First-principles data

## CePtGa₂ [Cmcm]
GGA-PBEsol results
volume per atom: 18.4 Å³/atom

## LiNa₂F₆ [P321]
r2SCAN meta-GGA results
theoretical E_gap: 0.00 eV

## gamma''-NbNi₃, -1% uniaxial strain along [001]
GGA-PBEsol results
volume per atom: 11.9 Å³/atom
experiment: unstrained NbNi3 (I4/mmm): volume 12.14 Å³/atom (diffraction)

## AuInGeSe2S2 [C2], -1.6% uniaxial strain along [100]
HSE06 hybrid DFT results
longest Ge–neighbour distance in the first coordination sphere: 2.369 angstrom
mean transverse strain ε_trans: 0.361 %